Crystal & Symmetry & Case & Theory & Remark & Result & lab value \\
\hline
cubic cesium lead trichloride & - & on the r2SCAN+rVV10 structure & G0W0@r²SCAN & - & calculated VBM–CBM gap 3.79 eV & - \\
spinel Ti$_2$LiO$_4$ & Fd$\bar{3}$m & - & LAK & without LO-TO splitting & highest optical phonon frequency at Γ 642 cm-1 & Ti2LiO4 (Fd-3m): highest zone-centre phonon 625 cm⁻¹ (at 294 K, by Raman scattering, on a single-crystalline film) \\
Na$_7$Co$_2$O$_6$ (sodium cobalt oxide) & C2/c & - & RPBE & - & Co spin moment 2.38 μB; O spin moment 0.26 μB & - \\
δ-titanium mononitride & - & - & rVV10 & the same as its TO mode, since it is a metal in this method & zone-centre longitudinal optic mode frequency 496 cm-1 & - \\
SrSn$_2$Se$_4$ (strontium tin selenide) & Fdd2 & - & HSEsol & it relaxed far from the starting structure & cell volume per atom 29.5 Å^3/atom & volume 28.99 Å³/atom (293 K, diffraction) \\
Tl$_3$CuNb$_2$Se$_{12}$ (thallium copper niobium selenide) & P2$_1$/c & - & revPBE & it relaxed far from the starting structure & E$_{form}$ -0.46 eV/atom & - \\
EuPd$_2$Si$_2$ (europium palladium silicide) & I4/mmm & - & r²SCAN+rVV10 & in its own antiferromagnetic order & magnetization M 0.00 μ_B/atom & - \\
rhombohedral antimony triiodide & R$\bar{3}$ & - & LAK & - & E$_{form}$ -0.34 eV/atom & formation enthalpy -100.4 kJ/mol (hexagonal, 298 K) \\
spinel CdCr2S4 & Fd-3m & - & r²SCAN0 & - & cell volume per atom 19.4 Å^3/atom & volume 19.05 Å³/atom (diffraction) \\
tetragonal bismuthyl bromide & - & on the r2SCAN+rVV10 structure & an optimally tuned hybrid with spin-orbit coupling & - & calculated direct gap E$_g$^dir 3.49 eV & smallest direct gap 3.0 eV (293 K, optical absorption) \\
spinel disodium tungstate & - & - & revTPSS & - & E$_{form}$ -2.10 eV/atom & formation enthalpy -2.2903 eV/atom (cubic, 298 K) \\
rock-salt lead(II) telluride & - & on the r2SCAN+rVV10 structure & r²SCAN+rVV10 with independent particles and r²SCAN+rVV10's gap & at long wavelengths & refr. index 4.82; optical anisotropy Δn 0.000 & refractive index 5.5 (infrared) \\
D03 trimanganese silicide & - & - & r²SCAN0 & - & E$_{form}$ 0.03 eV/atom & formation enthalpy -137 kJ/mol, or -0.356 eV/atom (298 K) \\
reedmergnerite (NaSi$_3$BO$_8$) & - & - & HSE06+D3 & - & bulk elastic modulus 80 GPa & bulk modulus 69 GPa (reedmergnerite, single crystal, high-pressure X-ray diffraction) \\
PrAs & Fm-3m & - & PBEsol & - & E$_{form}$ -1.51 eV/atom & formation enthalpy -73.4 kcal/mol (NaCl structure) \\
crocoite (lead chromate) & - & - & r²SCANh & - & aggregate shear modulus 21.7 GPa; polycrystalline Young's modulus E 56.5 GPa; isotropic Poisson's ratio 0.300; elastic tensor component C$_{11}$ 109 GPa; elastic tensor component C$_{12}$ 20.2 GPa; elastic tensor component C$_{13}$ 29.5 GPa & - \\
Pt2B & P63/mmc & - & r²SCAN0 & - & cell parameter a 2.904 Å; c-axis length 10.313 Å & - \\
monoclinic tungsten dioxide & - & - & MS2 & - & cell volume per atom 11.0 Å^3/atom & volume 11.09 Å³/atom (diffraction) \\
spinel iron chromium sulfide & - & - & PBEsol & - & longitudinal sound velocity 5.76 km s⁻¹; shear-wave speed 3.07 km s⁻¹; Debye temperature 403 K & Debye temperature 250 K (cubic spinel, Moessbauer Debye temperature, Moessbauer spectroscopy) \\
KNb3O8 & Cmcm & on the r2SCAN structure & G0W0@HSE06 & - & calculated VBM–CBM gap 5.00 eV & band gap 3.7 eV (powder) \\
cubic diantimony trioxide & - & - & r²SCAN+D4 & - & calculated VBM–CBM gap 3.54 eV & band gap 4.2 eV (senarmontite) \\
Bi12SiO20 & I23 & - & revPBE & - & cell parameter a 10.406 Å & a = 10.1 Å (cubic, single crystal) \\
monoclinic neodymium orthophosphate & - & - & MS2 & - & elastic tensor component C$_{33}$ 189 GPa; elastic tensor component C$_{44}$ 53.6 GPa; elastic tensor component C$_{66}$ 53.2 GPa & - \\
Fe$_2$Ca$_3$Si$_3$O$_{12}$ garnet & - & - & LDA & - & cell parameter a 11.904 Å & a = 12.04 Å (garnet) \\
L12 Pt$_3$Fe & Pm$\bar{3}$m & - & PBEsol & - & Fe spin moment 3.24 μB; Pt spin moment 0.00 μB & ordered moment 3.3 μB (Cu3Au type, for Fe, 0 K, saturation moment) \\
Tm-Pt compound TmPt$_2$ & Fd$\bar{3}$m & - & BEEF-vdW & - & E$_{form}$ -1.07 eV/atom & - \\
terbium diboride (TbB$_2$) & P6/mmm & - & PBE+D3 & - & E$_{form}$ -0.59 eV/atom & - \\
zinc-blende gallium(III) arsenide & F$\bar{4}$3m & - & r²SCANh & of the electrons alone, at long wavelengths & refr. index 3.28; optical anisotropy Δn 0.000 & refractive index 3.3 (298 K) \\
MnWO4 (manganese tungstate) & P2/c & - & PBEsol+U & on the crystal relaxed again in that, with a U of 3.9 eV on Mn and 6.2 eV on W & electronic part of the relative permittivity (ε$_{el}$) 5.24 & electronic permittivity 6.25 (monoclinic wolframite-type, single crystal, along c, 10 K, polarized infrared reflectivity) \\
lithium metasilicate (Li$_2$SiO$_3$) & Cmc2$_1$ & - & r²SCANh & - & calculated VBM–CBM gap 7.03 eV & - \\
lacunar spinel Nb$_4$GaS$_8$ & - & - & LAK & - & Nb spin moment 0.72 μB & - \\
CaFeSi2O6 & C2/c & - & r2SCAN & in its own antiferromagnetic order & magnetization M 0.00 μ_B/atom & - \\